Computed values

We ran r²SCAN on TaVGa intermetallic in Imma, orthorhombic (-1% biaxial strain parallel to (100)) and found that its calculated bandgap energy is 0.0 eV.
When MoNbPd<sub>4</sub> intermetallic in Pmmm, orthorhombic is calculated with PET-OMAD-S (machine-learned potential), the lowest zone-centre optic mode frequency (negative when imaginary) is 88.12 cm-1.
We ran LDA on VMn<sub>3</sub>Sn<sub>2</sub>C<sub>2</sub> (vanadium manganese tin carbide) in P3m1, trigonal and found that its calculated bandgap energy is 0.0 eV.
We ran BLYP+D3 on Al<sub>2</sub>Te<sub>2</sub>ClBr in Cm, monoclinic and found that its calculated minimum direct band gap is 2.433 eV.
We ran r2SCAN+rVV10 on HfZr3CN3 in Pm-3m (remark: doubtful: it includes the strain energy of another functional's geometry) and found that its ΔH<sub>f</sub> is -1.9 eV per atom.
When Pt<sub>4</sub>ZnCuAl<sub>2</sub> intermetallic in Cmmm, orthorhombic is calculated with HSE06, the calculated bandgap energy is 0.0 eV.
When W<sub>3</sub>Mo<sub>6</sub>MnCr<sub>2</sub> intermetallic in Imm2, orthorhombic is calculated with r²SCAN, the average DOS within approximately ±0.4 eV of the Fermi level is 0.643 states/eV per atom, the maximum zone-centre vibrational frequency of the computational cell is 287.1 cm-1 and the formation energy referenced to the F-43m phases of WMo<sub>2</sub>Cr and WMo<sub>2</sub>Mn is -6.195 meV atom⁻¹.
We ran r²SCAN on VTl<sub>2</sub>F<sub>4</sub> (vanadium thallium fluoride) in I4/mmm, tetragonal (+0.8% biaxial strain parallel to (001)) and found that its unit-cell edge length a is 4.166 angstrom, its c-axis length is 13.89 angstrom, its calculated density is 7.380 g/cm³, its mean distance to the closest neighbouring atom is 2.277 angstrom, its d<sub>min</sub>(V–first shell) is 2.061 angstrom and its longest V–neighbour distance in the first coordination sphere is 2.083 angstrom.
We ran r²SCAN on CoIrGe<sub>2</sub> (cobalt iridium germanide) in Pmn2<sub>1</sub>, orthorhombic (uniaxially strained by +2% along [010]) and found that its longest Ir–neighbour distance in the first coordination sphere is 3.046 angstrom and its mean lateral strain ε<sub>lat</sub> is -1.049 %.
We ran TASK on SnPtO<sub>4</sub> (tin platinum oxide) in I4<sub>1</sub>md, tetragonal and found that its m<sub>e</sub>* is 0.48 m_e.
We ran PBEsol on ScMnNiPt in F-43m and found that its ΔH<sub>f</sub> is -0.5 eV per atom.
When CaRh<sub>3</sub>SnGe (calcium rhodium tin germanide) in P-6m2, hexagonal is calculated with N12-SX, the calculated bandgap energy is 0.0 eV.
When BaBe2Sb2 in I4/mmm is calculated with PBEsol, the ΔH<sub>f</sub> is -0.3 eV per atom.
We ran r2SCAN+D3(BJ) on skippenite (Bi<sub>2</sub>Se<sub>2</sub>Te) in R-3m, rhombohedral (-1.5% biaxial strain parallel to (0001)) and found that its strain energy is 3.584 meV atom⁻¹ and its mean in-plane stress (negative in compression) is -1.261 GPa.
We ran RPA@r2SCAN on KH2N in P21/m and found that its ΔH<sub>f</sub> is -0.4 eV per atom. In experiments on KH2N (P21/m), the formation enthalpy is -28.25 kcal/mol, or -0.3063 eV/atom (298 K).
We ran PBEsol+DMFT on Ni<sub>4</sub>Au intermetallic in R-3m, rhombohedral (under 4 GPa pressure) and found that its maximum PM-phase persistent d-shell moment is 0.391 μB, its max. instantaneous d moment is 1.040 μB and its quasiparticle mass enhancement 1/Z is 2.638.
We ran PET-OMat-S (machine-learned potential) on Ti<sub>6</sub>MoWGe<sub>4</sub> (titanium molybdenum tungsten germanide) in C2/m, monoclinic and found that its arithmetic mean of the Voigt and Reuss shear moduli is 49.84 GPa, its isotropic Young's modulus in the Voigt–Reuss–Hill (VRH) scheme is 134.0 GPa, its Hill-averaged Poisson ratio is 0.344, its longitudinal wave speed c<sub>L</sub> in a polycrystal is 5.271 km/s, its shear sound speed (polycrystalline) is 2.571 km/s and its Debye temperature from elastic wave velocities is 343.1 K.
When In2GeSTe2 in P3m1 is calculated with MGGAC, the average DOS within approximately ±0.2 eV of the Fermi level is 0.226 states/eV per atom.
When CaLaCu intermetallic in Cmcm, orthorhombic is calculated with HSE06, the calculated bandgap energy is 0.0 eV.
We ran HSE06 on Sc<sub>2</sub>TiNbO<sub>7</sub> (scandium titanium niobium oxide) in Cm, monoclinic and found that its average volume per atom is 13 Å³/atom.
We ran SevenNet-l3i5 (machine-learned potential) on LiAgAsCl6 in C2 (remark: without LO-TO splitting) and found that its highest Γ-point phonon frequency is 361 cm-1.
When In<sub>2</sub>GaSe<sub>3</sub> (indium gallium selenide) in C2/m, monoclinic is calculated with r2SCAN+rVV10, the average volume per atom is 28 Å³/atom.
When TaAg<sub>2</sub> intermetallic in Cmcm, orthorhombic is calculated with r²SCAN, the calculated density is 12.74 g/cm³, the mean distance to the closest neighbouring atom is 2.829 angstrom, the unit-cell edge length a is 8.551 angstrom, the unit-cell edge length b is 5.112 angstrom, the c-axis length is 4.731 angstrom and the average distance from the Ag site to its 12 nearest neighbors is 2.900 angstrom.
When Ga<sub>2</sub>Al<sub>2</sub>AsBi<sub>3</sub> in P3m1, trigonal is calculated with optPBE-vdW, the lowest zone-centre optic mode frequency (negative when imaginary) is 24.55 cm-1.
We ran PBEsol on K2BaMo2O8 in R-3m and found that its ΔH<sub>f</sub> is -2.4 eV per atom.
When Li<sub>2</sub>CdSiSe<sub>3</sub>Te in Cm, monoclinic is calculated with PET-OMat-S (machine-learned potential), the average volume per atom is 26 Å³/atom.
When MgZn2O3 in I-4m2 is calculated with MS1, the average volume per atom is 12 Å³/atom.
When InGa<sub>5</sub>As<sub>6</sub> (indium gallium arsenide) in P3m1, trigonal is calculated with GFN1-xTB (tight binding), the arithmetic mean of the Voigt and Reuss shear moduli is 26.94 GPa, the isotropic Young's modulus in the Voigt–Reuss–Hill (VRH) scheme is 70.11 GPa, the c<sub>11</sub> is 97.03 GPa, the c<sub>12</sub> is 42.24 GPa, the c<sub>13</sub> is 31.75 GPa and the c<sub>33</sub> is 124.4 GPa.
We ran r²SCAN on TiRhAs (titanium rhodium arsenide) in P-62m, hexagonal and found that its average volume per atom is 15 Å³/atom. When TiRhAs (Pnma) is measured, the volume is 14.88 Å³/atom (diffraction).
When Ba<sub>2</sub>SnI<sub>6</sub> (barium tin iodide) in C2/m, monoclinic is calculated with rVV10, the lowest zone-centre optic mode frequency (negative when imaginary) is 14.40 cm-1.
We ran r²SCAN on V<sub>2</sub>Cr<sub>3</sub> intermetallic in I4/mmm, tetragonal (+1% biaxial strain parallel to (110)) and found that its unit-cell edge length a is 2.877 angstrom, its c-axis length is 14.60 angstrom, its calculated density is 7.086 g/cm³, its mean distance to the closest neighbouring atom is 2.460 angstrom, its d<sub>min</sub>(Cr–first shell) is 2.427 angstrom and its longest Cr–neighbour distance in the first coordination sphere is 2.557 angstrom.
When SnBaK4Se2Te2 in Pm, #6 is calculated with PBEsol, the lowest zone-centre optic mode frequency (negative when imaginary) is 33.37 cm-1, the relative permittivity ε<sub>r</sub> (electronic contribution, averaged over directions) is 4.762 and the n<sub>avg</sub> (long-wavelength limit, mean over directions) is 2.182.